Calculated properties

WC predicts that wurtzite AlAs has a volume of 22.9 Å³ per atom. In the lab, AlAs (F-43m) shows a volume of 22.67 Å³/atom (diffraction).
DFT-PBEsol gives Ni<sub>3</sub>AgIn<sub>6</sub> (space group P3m1) (biaxial ε<sub>∥</sub> = -1.2%, (11-20) plane) a volume of 18.1 Å³ per atom.
PET-OMat-S (machine-learned potential) gives Pt<sub>2</sub>CdZn (space group P4/mmm) a volume of 16.1 Å³ per atom. Experimentally, Pt2CdZn (P4/mmm) has a volume of 15.22 Å³/atom (diffraction).
MACE-MPA-0 (machine-learned potential) gives Sr2RuSnO6 (space group I4/m) (-2.4% uniaxial strain along [100]) (remark: not the ground state) a volume of 13.1 Å³ per atom.
PBE+D3 gives 2H-GaS (biaxial ε<sub>∥</sub> = +4.5%, (0001) plane) a volume of 23.5 Å³ per atom. Experiment gives unstrained GaS (P63/mmc) a volume of 21.57 Å³/atom (diffraction).
DFT-PBEsol gives SiO<sub>2</sub> (space group P6<sub>2</sub>22) (biaxial ε<sub>∥</sub> = -2%, (0001) plane) a volume of 13.6 Å³ per atom. Experimentally, unstrained SiO2 (P6222) has a volume of 13.23 Å³/atom (diffraction).
DFT (LDA) predicts that VMoP<sub>2</sub> (space group P3m1) has a volume of 13.4 Å³ per atom.
rigid-ion Morse (force field) predicts that NaCl-type BaO has a volume of 20.8 Å³ per atom.